Calculated properties

Compound & Space group & Case & Functional & Remark & Result & lab value \\
\hline
Al4Sb3P & P-43m & +3% uniaxial strain along [111], other dimensions held & WC & - & directional harmonic mean hole mass ⟨1/m$_h$*⟩⁻¹ 0.181 m0; strain energy 8.536 meV/atom; uniaxial stress σ (positive in tension) 3.280 GPa & - \\
monoclinic Pb$_3$SeTe$_2$ & C2/m, monoclinic & - & HSEsol & - & calculated minimum direct energy gap 0.983 eV & - \\
monoclinic Y$_3$Sc$_2$B$_3$N$_8$ & Pm, monoclinic & - & r2SCAN & doubtful & directional harmonic mean hole mass ⟨1/m$_h$*⟩⁻¹ 1.290 m0 & - \\
monoclinic NiPS$_3$ & C2/m, monoclinic & under uniaxial strain of +2.4% in the [010] direction & PBE+D3(BJ) & not the ground state & a-axis length 5.725 Å; unit-cell parameter b 10.21 Å; lattice constant c 6.413 Å; volumetric mass density 3.444 g/cc; ⟨d$_{NN}$⟩ 2.123 Å; minimum distance from S to its nearest neighbors 2.049 Å & NiPS3 (monoclinic layered, C2/m): a = 5.816, b = 10.074, c = 6.621 Å (single crystal, 293 K, single-crystal XRD, on the paper's own axes) \\
Ti2Cd & I4/mmm & - & rVV10 & - & E$_{form}$ -0.1 eV/atom & - \\
ZrN & P63/mmc & +1.5% biaxial strain in the (0001) plane & r2SCAN & - & wavenumber of the lowest-lying optical phonon at the Brillouin zone centre (negative if imaginary) 168.3 cm^-1 & - \\
orthorhombic NiPtFeMn & Pmmm, orthorhombic & biaxially strained by +1.5% in the (010) plane & PBEsol & not the ground state & a-axis length 3.674 Å; unit-cell parameter b 3.563 Å; lattice constant c 3.731 Å; volumetric mass density 12.39 g/cc; ⟨d$_{NN}$⟩ 2.559 Å; minimum distance from Pt to its nearest neighbors 2.559 Å & - \\
FeB-type TiSi & Pnma, orthorhombic & under uniaxial strain of +1% in the [001] direction & MACE-MPA-0 (machine-learned potential) & - & strain energy 1.047 meV/atom; uniaxial stress σ (positive in tension) 2.307 GPa & - \\
rhombohedral ZnCdTe$_2$ & R3m, rhombohedral & biaxially strained by -1% in the (0001) plane & HSE06@PBE & - & calculated minimum direct energy gap 1.348 eV & - \\
NiCu2 & Fm-3m & - & vdW-DF-C09 & - & wavenumber of the lowest-lying optical phonon at the Brillouin zone centre (negative if imaginary) 199.7 cm^-1 & - \\
tetragonal TaFeBa$_2$O$_6$ & P4/mmm, tetragonal & NM calculation & PBE & - & a-axis length 4.050 Å; lattice constant c 8.062 Å; volumetric mass density 7.627 g/cc; ⟨d$_{NN}$⟩ 2.151 Å & - \\
rhombohedral MoS$_2$ & - & - & non-SCC DFTB+LJ (tight binding) & - & m$_e$* 0.90 m0 & MoS2 (P63/mmc): electron mass 0.85 m_e (approximate, electron-doped surface layer, density of order 1e13 cm-2, ARPES) \\
Cu5Zn8 & I-43m & -0.5% biaxial strain in the (001) plane & PBE & - & V/N 13 Å^3/atom & unstrained Cu5Zn8 (I-43m): volume 13.46 Å³/atom (diffraction) \\
orthorhombic TlNaO & Pnma, orthorhombic & at 8 GPa & PBE & - & V/N 16 Å^3/atom & - \\
monoclinic SnGe$_3$Se$_2$Te$_2$ & C2/m, monoclinic & - & r2SCAN & - & E$_{form}$ -0.1 eV/atom & - \\
triclinic Al$_3$ScB$_2$N$_6$ & P1, triclinic & - & PBEsol & - & volumetric mass density 3.498 g/cc; ⟨d$_{NN}$⟩ 1.708 Å; a-axis length 4.604 Å; unit-cell parameter b 5.221 Å; lattice constant c 5.247 Å; avg. NN distance at the Sc site (4 neighbors) 2.119 Å & - \\
trigonal Sn$_6$O & P$\bar{3}$1m, trigonal & - & LDA & - & D(E) averaged from about 0.2 eV below to about 0.2 eV above E$_F$ 0.547 states/eV per atom & - \\
monoclinic ZrCe$_3$O$_8$ & C2/m, monoclinic & - & PBEsol & - & wavenumber of the lowest-lying optical phonon at the Brillouin zone centre (negative if imaginary) 53.11 cm^-1 & - \\
MoPt2Si3 & Pmc21 & - & LDA & - & a-axis length 3.480 Å; unit-cell parameter b 9.108 Å; lattice constant c 5.448 Å; volumetric mass density 10.97 g/cc; ⟨d$_{NN}$⟩ 2.426 Å & a = 3.484, b = 9.151, c = 5.482 Å (293 K, diffraction, on the paper's own axes) \\
hexagonal BN & P$\bar{6}$m2, hexagonal & biaxially strained by +3% in the (0001) plane & GFN1-xTB (tight binding) & - & V/N 10 Å^3/atom & unstrained BN (F-43m): volume 5.91 Å³/atom (diffraction) \\
hexagonal Sn$_2$Os$_3$La & P6/mmm, hexagonal & - & PBE & - & D(E) averaged from about 0.2 eV below to about 0.2 eV above E$_F$ 1.176 states/eV per atom & - \\
hexagonal ScN & P6$_3$/mmc, hexagonal & - & optB88-vdW & - & V/N 13 Å^3/atom & ScN (Fm-3m): volume 10.94 Å³/atom (diffraction) \\
trigonal Zn$_4$GeSiO$_8$ & P3m1, trigonal & - & rigid-ion Morse (force field) & - & V/N 11 Å^3/atom & - \\
Si2CGe & P-4m2 & - & PBE & without LO-TO splitting & highest-frequency Γ mode without LO–TO splitting 609 cm^-1 & - \\
orthorhombic Zr$_2$HfBa$_3$O$_9$ & Cmmm, orthorhombic & - & SevenNet-0 (machine-learned potential) & - & bulk modulus B 155 GPa & - \\
Se & P3121 & - & PBEsol+D3 & - & V/N 24 Å^3/atom & volume 26.10 Å³/atom (diffraction) \\
zinc-blende BP & F$\bar{4}$3m, cubic & - & PBE+D3(BJ) & - & V/N 12 Å^3/atom & volume 11.77 Å³/atom (diffraction) \\
trigonal Pb$_6$SSe$_3$Te$_2$ & P3m1, trigonal & - & PBE & doubtful & m$_e$* 0.12 m0 & - \\
trigonal HgCdS$_2$ & P3m1, trigonal & biaxially strained by -0.75% in the (0001) plane & Stillinger-Weber (force field) & - & V/N 25 Å^3/atom & - \\
tetragonal Mn$_2$Sb & P4/nmm, tetragonal & - & PBEsol & not the ground state & V/N 16 Å^3/atom & volume 18.17 Å³/atom (diffraction) \\
tetragonal SiO$_2$ & I$\bar{4}$, tetragonal & biaxially strained by +0.75% in the (110) plane & Tersoff (force field) & - & strain energy 0.515 meV/atom; average in-plane normal stress (+ tensile, − compressive) 0.670 GPa & - \\
MoWSe$_4$ & - & atomically thin sheet, in-plane strain: +1.5%, biaxial & LDA & - & EA 4.1 eV & - \\